GFN1-xTB (tight binding) predicts that Sn<sub>2</sub>SiGe<sub>3</sub> (space group #156) (-0.75% biaxial strain in the (0001) plane) has a volume of 26 Å³/atom.
WC gives L10 TiGa (space group P4/mmm) a volume of 15 Å³/atom.
SevenNet-l3i5 (machine-learned potential) gives CoAl2O4 (space group Fd-3m) (remark: not the ground state) a volume of 10 Å³/atom.
MACE-MPA-0 (machine-learned potential) gives L12 MnPt<sub>3</sub> (space group #221) a volume of 15 Å³/atom. As measured, MnPt3 (Pm-3m) has a volume of 14.80 Å³/atom (diffraction).
GGA-PBEsol predicts that double perovskite K<sub>2</sub>AgSbCl<sub>6</sub> (at 1 GPa) has a volume of 28 Å³/atom.
Stillinger-Weber (force field) predicts that CdZnS<sub>2</sub> (space group #156) has a volume of 22 Å³/atom.
GGA-PBE gives Hf<sub>3</sub>Ti<sub>4</sub>N<sub>7</sub> (space group #166) a volume of 11 Å³/atom.
PET-MAD-S 1.6 (machine-learned potential) predicts that La<sub>3</sub>Sn<sub>7</sub> (space group #65) has a volume of 28 Å³/atom. When it is measured, the volume is 28.15 Å³/atom (293 K, diffraction).